First-principles data

At the hybrid DFT (HSE06) level, ZnInAsTe (space group Pmn2_1) shows a computed least direct gap of 1.14 eV, a computed band gap with spin-orbit coupling of 0.93 eV, a density of 5.53 g/cm³ and an energy above competing phases of 11 meV/atom.
According to DFT (r2SCAN), the (100) surface of CaCu2SnSe4 (space group I-4) has a surface energy of 0.50 J/m².
According to band alignment in G0W0 (on r2SCAN's bands), a (010)-oriented Al2Te3 surface (space group Cc) has an ionisation energy by G0W0 at the most stable face of 6.10 eV and an electron affinity by G0W0 at the most stable face of 3.47 eV.
At the DFT (r2SCAN) level, Ru28B12O (space group P3m1) (spin polarisation off) shows a formation energy of -0.11 eV per atom.
According to optB86b-vdW, a (111)-oriented Cu2Te3 surface (space group C2/m) has a work function of 4.81 eV.
At the DFT (r2SCAN) level, HfGa26As27 (space group F-43m) shows a bulk modulus of 71 GPa.
At the r2SCAN, against HSE06's band edges level, a Ti-on-Ge substitution in Mg2SnGeP4 (space group I-4) shows a defect's acceptor level, above the valence-band top of 1.72 eV, a defect's deepest level, from the nearer band edge of 0.55 eV, a peak of the defect's emission of 1.61 eV and a defect's classical barrier to capture of 5.59 eV.
At the DFT (r2SCAN) level, a neutral N vacancy in LiTa2N3 (space group Immm) shows a change of the net moment by a vacancy of 0.00 μB.
According to the study of a defect (r2SCAN, against HSE06's band edges, with one trapped carrier's self-interaction removed), a Li interstitial in sillenite-type Bi12GeO20 has a defect's formation energy in mid-gap, under the growth that favours it of 0.57 eV and an interstitial's formation energy in mid-gap, from its element of -1.58 eV.
At the DFT (r2SCAN) level, CeNi4Zn (space group P-6m2) (remark: the magnetic order is undecided) shows a net magnetic moment of 0.03 μB per atom.
According to r2SCAN+rVV10, MgRh2Ge (space group Fm-3m) has a computed band gap of 0.00 eV.
At the RPBE level, the (112) surface of CeZn2Al2 (space group I4/mmm) (remark: on (112), C nearest to Ce, O to Al) shows a barrier to splitting gaseous CO2 in RPBE of 0.053 eV.
As measured, Mn3ZnN (Pm-3m) has an ordered moment of 0.617 μB (cubic, for Mn, 4.2 K, Mn I site). At the DFT (r2SCAN) level, antiperovskite Mn3ZnN (space group Pm-3m) shows a largest atomic moment of 3.02 μB, a magnetisation of 0.00 T, a size of the spin polarisation at Fermi level of 0.00 % and a lead of parallel spins over the best other order of -23 meV per magnetic atom.
In experiments on Tl2Cu2SnS4 (Ibam), the band gap is 1.4 eV (powder). According to hybrid DFT (HSE06), Tl2Cu2SnS4 (space group Ibam) has a computed least direct gap of 1.54 eV and a computed band gap with spin-orbit coupling of 0.87 eV.
According to DFT (r2SCAN), Ag2HgGeSeS3 (space group Pc) has a volume of 23.9 Å³ per atom.
At the DFT (r2SCAN) level, a (010)-oriented AgMg2F5 surface (space group Cmcm) shows a surface energy of 0.56 J/m².
According to hybrid DFT (HSE06), AuInSe2 (space group R-3m) has a computed band gap of 0.80 eV.
According to DFT (r2SCAN), CuAl2AsSe2 (space group I-4m2) has a net magnetic moment of 0.00 μB per atom.
At the r2SCANh level, Zn16CrHf7O32 (space group C2/m) (remark: the magnetic order is undecided) shows a largest atomic moment of 1.76 μB and a magnetisation of 0.03 T.
In the lab, MnPS3 (C2/m) shows a band gap of 2.94 eV (layered MPS3 structure, 5 K, optical). According to hybrid DFT (HSE06), MnPS3 (space group C2/m) has a computed least direct gap of 3.00 eV.
At the DFT (r2SCAN) level, V5Au (space group Cmmm) shows a largest atomic moment of 1.31 μB, a magnetisation of 0.00 T and a size of the spin polarisation at Fermi level of 0.00 %.
At the DFT (r2SCAN) level, the (011) surface of HfTiRe (space group Imma) shows a surface energy of 2.65 J/m².
At the r2SCAN+rVV10 level, Sb4As2Se3 (space group C2/m) shows a shear modulus of 21 GPa and a Young's modulus of 53 GPa.
At the DFT (r2SCAN) level, the (110) surface of Nb5Ru (space group Cmmm) shows a surface energy of 2.65 J/m².
Experiment gives Sn2Nb2O7 (Fd-3m) a band gap of 2.3 eV (powder, diffuse reflectance absorption edge). At the hybrid DFT (HSE06) level, Sn2Nb2O7 (space group Cmc2_1) shows a computed band gap of 2.40 eV.
According to a Pourbaix diagram (r2SCAN, with tabulated energies of ions and oxides), Y4HfN5 (space group I4/m) (pH: 7) has a driving force to decompose in water at pH 7 and 1.23 V of 3.70 eV per atom, a share of its atoms other than O and H that dissolve or leave as gas at pH 7 and 1.23 V of 90 % and a volume of the solids with oxygen that it turns into at pH 7 and 1.23 V, over its own of 0.2.
At the DFT (r2SCAN) level, Sr2Zn5Ga3 (space group P-4m2) shows a bulk modulus of 58 GPa.
According to DFT (r2SCAN), TlBi2O6 (space group P-31m) has a shear modulus of 39 GPa and a Young's modulus of 105 GPa.
In the lab, Ni (Fm-3m) shows an ordered moment of 0.6 μB (fcc, for Ni, 0 K, neutron diffraction) and a saturation magnetisation of 0.641 T. According to DFT (r2SCAN), fcc Ni has a largest atomic moment of 0.81 μB, a magnetisation of 0.82 T, a size of the spin polarisation at Fermi level of 76 % and a lead of parallel spins over the best other order of 92.3 meV per magnetic atom.
According to r2SCAN+rVV10, YIrGe (space group Pnma) has a volume of 18.5 Å³ per atom.
At the hybrid DFT (HSE06) level, MgSn3Br8 (space group R-3m) shows a computed band gap of 2.81 eV.
In the lab, CoV2O6 (C2/m) shows an ordered moment of 4.77 μB (for Co, 4 K, neutron powder diffraction) and a saturation moment per atom of 0.5 μB (powder, in a saturating field, 2 K, SQUID-VSM). According to r2SCAN+U, α-CoV2O6 (space group C2/m) (remark: the magnetic order is undecided) has a largest atomic moment of 2.57 μB, a magnetisation of 0.00 T and a lead of parallel spins over the best other order of 0.0 meV per magnetic atom.